[PBEsol] hexagonal EuIn₂As₂ [P6₃/mmc], uniaxially strained by -1% along [1-100]: a-axis lattice constant = 4.182 angstrom, cell parameter along the c axis = 17.57 angstrom, ρ = 6.593 g/cc, mean nearest-neighbour distance = 2.759 angstrom, d_min(As–first shell) = 2.694 angstrom, longest As bond length in the first coordination shell = 3.028 angstrom; vs experimental value: unstrained EuIn2As2 (P63/mmc): a = 4.207, c = 17.889 Å (single crystal, single-crystal X-ray diffraction); unstrained EuIn2As2 (hexagonal, P63/mmc): density = 6.438 g/cm³ (single crystal, 90 K, calculated from X-ray cell)
[PBEsol] SrFeCO2 [P4/mmm], +2.4% biaxial strain in the (100) plane: cell parameter along the c axis = 3.704 angstrom, ρ = 5.277 g/cc, mean nearest-neighbour distance = 2.077 angstrom, d_min(Sr–first shell) = 2.689 angstrom, longest Sr bond length in the first coordination shell = 2.824 angstrom, ε⊥ (normal to the (100) plane) = -2.182 %
[PBE] tetragonal Nd₂MnO₄ [I4/mmm]: magnetic moment per atom = 1.3 μ_B/atom
[PBE] PtMg2 [Fm-3m]: enthalpy of formation = -0.6 eV atom⁻¹; vs experimental value: PtMg2 (I4/mcm): formation enthalpy = -195.6 kJ/mol (powder, 298 K, solution calorimetry in tin)
[LDA] trigonal CrCuSeTe [P3m1], uniaxially strained by -0.8% along [0001]: mean density of states in a window of roughly ±0.2 eV centred on EF = 0.255 states/eV per atom, average Fermi velocity = 3.500 10⁵ m/s, electron spin polarization in an energy window around EF = 65.32 %, maximum spin magnetic moment on a single atom = 3.212 Bohr magnetons
[PBE] trigonal Cs₂TiWCl₆ [P-3m1]: ρ = 4.179 g/cc, mean nearest-neighbour distance = 2.722 angstrom, a-axis lattice constant = 7.892 angstrom, cell parameter along the c axis = 5.233 angstrom, average Cl-site bond length (2 nearest neighbors) = 2.532 angstrom
[PBEsol] monoclinic Pd₄SiGe₃ [Pm]: atomic volume = 16 Å3/atom
[PET-MAD-S 1.6 (machine-learned potential)] trigonal TaHf₂Si₃C₆ [P3m1]: enthalpy of formation = -0.2 eV atom⁻¹
[PBEsol] monoclinic IrPtNi₂Si₄ [Pm], under biaxial strain of +2.4% in the (100) plane: longest Ni bond length in the first coordination shell = 2.973 angstrom, ε⊥ (normal to the (100) plane) = -1.841 %
[PBE] trigonal La₂YLuO₆ [P3m1]: CBM effective mass = 1.09 m₀
[PBEsol] CoNiGe4 [R-3m], -1% uniaxial strain along [0001]: mean density of states in a window of roughly ±0.2 eV centred on EF = 0.340 states/eV per atom, E_strained − E_unstrained = 0.649 meV per atom, uniaxial stress (+ tensile, − compressive) = -1.414 GPa
[PBE+D3(BJ)] Ga4TeSeS2 [P3m1]: CBM effective mass = 0.13 m₀
[PBE] GeSSe, ultrathin sheet (remark: doubtful): electron affinity (EA) = 5.8 eV
[HSE06@PBE] monoclinic Mg₂SiO₄ (magnesium orthosilicate) [C2/m], at 7.5 gigapascals: calculated Eg (direct) = 7.089 eV; vs experimental value: Mg2SiO4 (forsterite, Pnma) at ambient pressure: band gap = 8.7 eV (300 K, normal-incidence specular reflectance)
[MACE-MPA-0 (machine-learned potential)] Nb2Cd3P4 [P-43m]: atomic volume = 23 Å3/atom
[PBE+D3(BJ)] AlB3N3P [P3m1]: mean density of states in a window of roughly ±0.2 eV centred on EF = 0.096 states/eV per atom
[PBEsol] Hf2ZrCN2 [P-3m1], +3% uniaxial strain along [0001]: atomic volume = 12 Å3/atom
[PBEsol] cubic BePr₃PS₄ [P-43m]: ρ = 4.636 g/cc, mean nearest-neighbour distance = 2.411 angstrom, a-axis lattice constant = 5.960 angstrom, average distance from the S site to the atoms in its nearest-neighbour shell = 2.069 angstrom
[r2SCAN] tetragonal NiY₂O₄ [I4/mmm]: enthalpy of formation = -2.9 eV atom⁻¹
[PBEsol] tetragonal In₂Al₅N₇ [I-4m2]: atomic volume = 12 Å3/atom
[PBE+U] rhombohedral HfZnO₃ [R32], under uniaxial strain of +2.25% in the [0001] direction, other dimensions fixed: reciprocal of the direction-averaged inverse hole effective mass = 2.019 m₀
[LDA] Bi₃SbTe₆, ultrathin sheet, strained +2% along both in-plane axes: IP = 5.4 eV
[PBEsol] MoSe₂ (molybdenum diselenide), ultrathin sheet, strained -1% along both in-plane axes: min. optical phonon freq. at Γ (imag. as negative) = 169.1 1/cm
[PBE] tetragonal K₂CuFeCl₆ [P4/mmm] (remark: doubtful): maximum spin magnetic moment on a single atom = 3.665 Bohr magnetons